Task: estimate the DFT (r2SCAN) result for ordered Mg0.2Zn0.8S0.6Te0.4 in #119 (remark: doubtful).
Answer: orientationally averaged effective hole mass (harmonic average) 0.614 mₑ

Q: What does DFT (PBEsol) give for PbCd2S2Se in #36?
A: The volume is 28.4 Å³/atom.

Q: What does DFT (r2SCAN) give for PbZrO3 (lead(II) zirconate) in #11?
A: The volume is 14.0 Å³/atom.
As measured, PbZrO3 (Pbam) has a volume of 14.25 Å³/atom (300 K, diffraction).

Q: What does DFT (r2SCAN) give for YScIn6 in P4/mmm?
A: The formation energy from the elements is -0.42 eV atom⁻¹.

Q: What does PET-OMat-S (machine-learned potential) give for FeGa2Te4 in #111 (-3.6% [001] uniaxial strain, lateral dimensions fixed) (remark: not the ground state)?
A: The lowest optical phonon frequency at Γ (imaginary shown as negative) is 54.12 cm^-1.

Q: What does DFT (r2SCAN) give for ordered Al2Sn0.5Si0.5Te in #82?
A: The volume is 28.3 Å³/atom.

Task: estimate the PET-OMAD-S (machine-learned potential) result for Ba2ZrSnN4 in #82 (remark: without LO-TO splitting).
Answer: top zone-centre optical mode 722 cm^-1

Task: estimate the DFT (PBEsol) result for ScAuTe2 in #160.
Answer: computed electronic band gap 0.00 eV

Task: estimate the MACE-MPA-0 (machine-learned potential) result for PbSi6C in #111 (remark: doubtful: it relaxed to a cell whose proportions differ from the given one's by over 8%).
Answer: elastic stiffness coefficient c44 24.28 GPa, Hill-averaged Poisson ratio 0.379, v_L (polycrystal) 4.979 km s⁻¹, transverse acoustic velocity v_T in polycrystalline form 2.200 km s⁻¹ and θ_D^el 276.5 K

Q: What does vdW-DF-C09 give for La2Hf2O5Se2 in #139 (remark: doubtful: it includes the strain energy of another functional's geometry)?
A: The formation energy from the elements is -3.29 eV atom⁻¹.

Task: estimate the MACE-MPA-0+D3(BJ) (machine-learned potential) result for Ba2AlO3Br in #129.
Answer: Voigt–Reuss–Hill shear modulus 31.29 GPa, E_VRH 77.19 GPa, elastic stiffness coefficient c11 107.9 GPa, elastic stiffness coefficient c12 68.84 GPa, elastic stiffness coefficient c13 28.47 GPa and elastic stiffness coefficient c33 42.59 GPa

Q: What does PET-OMat-S (machine-learned potential) give for Rb2KTeH in P4/mmm (remark: without LO-TO splitting)?
A: The top zone-centre optical mode is 626 cm^-1.

Task: estimate the r2SCAN-L result for HfPdIn in P63/mmc.
Answer: density of states within about 0.2 eV of the Fermi energy 0.531 states/eV per atom

Task: estimate the MACE-MPA-0 (machine-learned potential) result for Cr4Mg in I4/m.
Answer: lowest optical phonon frequency at Γ (imaginary shown as negative) 97.49 cm^-1

Task: estimate the PET-OMat-S (machine-learned potential) result for BaAg2GeSSe3 in #1 (uniaxial strain ε = +2% along [100]) (remark: without LO-TO splitting).
Answer: top zone-centre optical mode 335 cm^-1

Task: estimate the GFN1-xTB (tight binding) result for ordered Sn0.1Ge0.3Si0.6 in #44 ((100) in-plane biaxial strain of -3%).
Answer: E_strain 18.67 meV atom⁻¹ and mean in-plane normal stress in the tension-positive convention -4.101 GPa

Task: estimate the DFT (LDA) result for LaNbO4 (lanthanum orthoniobate) in #13.
Answer: computed E_g^dir 3.561 eV
In the lab, LaNbO4 (monoclinic fergusonite, C2/c) shows a band gap of 4.35 eV (powder, UV-vis diffuse reflectance).

Task: estimate the rVV10 result for GeTe (germanium(II) telluride) in #166.
Answer: volume 30.0 Å³/atom
Experiment gives GeTe (Fm-3m) a volume of 26.81 Å³/atom (diffraction).

Q: What does DFT (r2SCAN) give for AuFeO2 in #166?
A: The formation energy from the elements is -1.04 eV atom⁻¹.

Q: What does DFT (r2SCAN) give for ScRuPtSn in #119?
A: The ρλ perpendicular to the c-axis is 67.78 10⁻¹⁶ Ω m² and the ρλ along the c-axis is 6.361 10⁻¹⁶ Ω m².

Task: estimate the WC result for CaYPtGa in #38.
Answer: volume 23.0 Å³/atom

Task: estimate the hybrid DFT (HSE06) result for Mo6RuCu in #200.
Answer: density of states within about 0.2 eV of the Fermi energy 0.833 states/eV per atom

Task: estimate the PBEsol+D3(BJ) result for Ca2BiSb2 in #71 (+2.4% biaxial strain in (100), no Poisson relaxation).
Answer: density of states within about 0.2 eV of the Fermi energy 0.419 states/eV per atom, E_strain 10.41 meV atom⁻¹ and mean in-plane normal stress in the tension-positive convention 2.351 GPa

Q: What does MACE-MPA-0 (machine-learned potential) give for NbAgIn2 in P4/mmm (remark: without LO-TO splitting)?
A: The top zone-centre optical mode is 178 cm^-1.